Computed values

[r2SCAN] Li4FeSbTe2O12 (P1), (010) surface plane (remark: may be polar): E_surf = 1.4 J m-2
[r²SCAN, from the Fermi surface] L12 Mg3In (Pm-3m): mean intraband plasma frequency = 7.79 eV
[r²SCAN+U] tetragonal strontium nickel molybdate: minimum optical vibrational frequency = 35 1/cm
[r²SCAN+rVV10] MgZnSnO4 (Imma): theoretical band gap Eg = 2.8 eV
[PBEsol] zinc-blende iron mononitride (F-43m): shear modulus G = 77.9 GPa, Young's modulus = 215 GPa
[r2SCAN] Er4GeS2 (Cmcm): density = 8.42 g/cm3, energy relative to competing phases = 44 meV/atom, total density of states (TDOS) at EF = 0.57 per eV per atom
[r2SCAN] hexagonal Laves phase MgIr2: net spin moment = 0.0 Bohr magnetons per atom
[r2SCAN] Zn2NI (Pnma): κph,a (300 K, r2SCAN BTE) = 1.64 W/(m·K), b-axis κl at T = 300 K obtained by solving the BTE with the r²SCAN functional = 1.95 W/(m·K), κL,c(300 K) from DFT (r2SCAN) + phonon BTE = 1.38 W/(m·K), phonon mean-free-path at a normalised accumulated thermal conductivity of 0.5 at 300 K (Peierls–Boltzmann equation, r²SCAN) = 6.1 nm, directionally averaged lattice thermal conductivity κl at 300 K for a monoisotopic composition (Peierls–Boltzmann equation, r2SCAN) = 1.79 W/(m·K), four-phonon contribution to the total scattering rate of heat-carrying phonons at 300 K (BTE, r2SCAN) = 32.0 %
[r²SCAN+rVV10] ZnGaAlS4 (I-4): net spin moment = 0.0 Bohr magnetons per atom
[Boltzmann equation in r²SCAN] rutile SnO2 (P42/mnm): off-diagonal fraction κOD/κL at 300 K (BTE, r2SCAN) = 0.33 %, κL,max/κL,min at 300 K (r2SCAN, BTE) = 1.52, minimum over directions of the lattice thermal conductivity κl at 300 K from r2SCAN Boltzmann transport = 39.25 W/(m·K), average relative linewidth ⟨Γ/ω⟩ at 300 K from the r2SCAN phonon Boltzmann equation = 0.67 %, average κL (r2SCAN, 300 K) = 46.1 W/(m·K) [experimental value: thermal conductivity 0.311 W/(cm K) (ceramic, 315 K, 98 wt% SnO2, bulk density 6.5 g/cm3)]
[perturbation theory (r²SCAN)] Zn5In2S8 (I-4m2): electronic dielectric constant supplied to AMSET = 5.6
[PBEsol] Ni2GaAl2 (P-3m1): atomic volume = 14 Å3/atom
[revTPSS] KNi2Se2 (I4/mmm): density = 5.30 g/cm3, total density of states (TDOS) at EF = 0.53 per eV per atom
[r²SCAN+rVV10] Bi2Te3-type indium sesquitelluride: atomic volume = 31 Å3/atom [experimental value: In2Te3 (F-43m): volume 35.18 Å³/atom (diffraction)]
[HSEsol] chalcopyrite ZnGeSb2: net spin moment = 0.0 Bohr magnetons per atom
[r2SCAN] Ag4Bi2O5 (Pnna): shear modulus G = 18 GPa, Young's modulus = 48 GPa
[phonons alone in PBEsol, at 300 K] ZrNbB3 (Cmcm): electron mean free path at 300 K = 25.2 nm
[r2SCAN] calcium ferrate(IV) (CaFeO3) (Pnma) (remark: the magnetic order is undecided): spin polarization ratio at the Fermi energy (absolute value) = 2 %
[r²SCAN+rVV10] half-Heusler niobium iron antimonide (remark: without LO-TO splitting): highest Γ-point phonon frequency = 270 1/cm
[r²SCAN+rVV10] Li3ErI6 (C2): hydrostatic piezoelectric charge coefficient = 6.9 pC/N, minimum principal piezoelectric strain coefficient for a field along the polar axis = -9.49 pC/N, largest shear piezoelectric strain constant = 26.1 pC/N, max. thickness-shear k² = 6.6 %
[r2SCAN] Tb3GaTe2 (C2/m): density = 7.75 g/cm3, energy relative to competing phases = 13 meV/atom, total density of states (TDOS) at EF = 0.23 per eV per atom
[HSE06] MgZrO3 (R-3), temperature: 300: highest principal lattice thermal conductivity at 300 K from the Peierls–Boltzmann equation with the HSE06 hybrid functional = 8.46 W/(m·K), κL,avg (300 K, isotopically pure, BTE, HSE06) = 8.58 W/(m·K), fractional four-phonon scattering rate Γ4/Γ_tot of heat-carrying phonons at 300 K from the HSE06 Boltzmann transport equation (BTE) = 4.6 %, κ-weighted median phonon MFP (HSE06, BTE, 300 K) = 54.4 nm, a-axis lattice thermal conductivity at 300 K (BTE, HSE06) = 8.46 W/(m·K), lattice thermal conductivity along the b axis at 300 K from the Boltzmann transport equation with HSE06 = 8.46 W/(m·K)
[HSE06+D3] As2Se2S (C2/m): atomic volume = 22 Å3/atom
[r²SCAN+D4] LaTe5 (Cmcm), (021) surface plane: E_vac − EF = 5.3 eV
[HSE06] CaGe2O5 (Pbam): theoretical band gap Eg = 4.9 eV
[r2SCAN] Co4GeB (Pnma): atomic volume = 10 Å3/atom
[r2SCAN] IrCu3 (R-3m): ΔHf = 0.1 eV atom⁻¹
[HSEsol] Cs2P3 (Fmmm): net spin moment = 0.0 Bohr magnetons per atom
[r2SCAN] Th4BS3 (Cmmm): atomic volume = 23 Å3/atom
[r2SCAN] Ta4Al5 (I4/mmm): ΔHf = -0.3 eV atom⁻¹
[r²SCAN's bands fitted to HSE06's (with spin-orbit coupling)] Ba4In2Te2Se5 (Imm2), temperature: 600, bands: hse06, carriers: electrons, doping: 19: HSE06+SOC band gap of the bands used = 1.98 eV
[r²SCAN+rVV10] LaPdIn (P-62m): atomic volume = 24 Å3/atom